First-principles data

Crystal  Space group  System  Theory  Theoretical energy band gap [eV]  observed
rhombohedral Bi2Se3  R-3m  -3% uniaxial strain along [0001]  MVS  0.83  unstrained Bi2Se3 (trigonal layered, R-3m): band gap = 0.2 eV (optical measurement)